Calculated properties

| crystal | symmetry | functional | V/N [Å3/atom] | lab value |
|---|---|---|---|---|
| SrGaSiH | P-3m1 | r2SCAN+D3 | 18.5 | SrGaSiH (P3m1): volume 19.00 Å³/atom (diffraction) |
| TiAu2Cd | Fm-3m | r2SCAN | 17.6 | - |
| SrPd2Ge2 | I4/mmm, No. 139 | r2SCAN | 19.9 | - |
| Zn2GaTe3I | Cm, No. 8 | r2SCAN | 31.6 | - |
| CuAuI2 | Cccm | r2SCAN+rVV10 | 33.8 | - |
| RuOs3AlSi3 | R3, No. 146 | r2SCAN | 13.4 | - |
| KTl2ScCl6 | Fm-3m, No. 225 | r2SCAN | 30.9 | - |
| InCrGeS4 | P2/m, No. 10 | r2SCAN | 22.6 | - |